Calculated properties

Tl2HfI6 (space group Fm-3m) by HSEsol → mean atomic volume 39.2 Å³/atom
LiThSi (space group I4/mmm), no spin by r2SCAN meta-GGA → mean atomic volume 22.8 Å³/atom
BaCdCO₃F₂ (space group P6₃/mmc) by r2SCAN meta-GGA → mean atomic volume 13.3 Å³/atom
jeppeite (Ti₆K₂O₁₃) by r2SCAN meta-GGA → mean atomic volume 12.7 Å³/atom; vs lab value: volume 12.73 Å³/atom (diffraction)